Compound  Symmetry  lab value  Functional  Remark  Magnetic moment [μB per atom]
pyrochlore Yb₂Ti₂O₇  -  -  revPBE  -  0.18
spinel FeCr2S4  Fd-3m  saturation moment per atom = 0.2686 μB (normal spinel, single crystal, 4.2 K, SQUID magnetometry)  optB86b-vdW  -  0.29
NbCo₃  No. 186  NbCo3 (C15, Fd-3m): saturation moment per atom = 0.128 μB  optB88-vdW  -  0.48
zincochromite (ZnCr₂O₄)  -  -  rVV10  in its own antiferromagnetic order  0.00
MnBr₂  No. 164  -  vdW-DF2  in its own antiferromagnetic order  0.00
CaIrO₃  No. 63  saturation moment per atom = 0.008 μB (polycrystal, 5 K, SQUID magnetometry)  HSEsol  in its own antiferromagnetic order  0.00
BaMnF₄  No. 36  -  revTPSS  in its own antiferromagnetic order  0.00
rock-salt YbAs  -  -  optB86b-vdW  -  0.00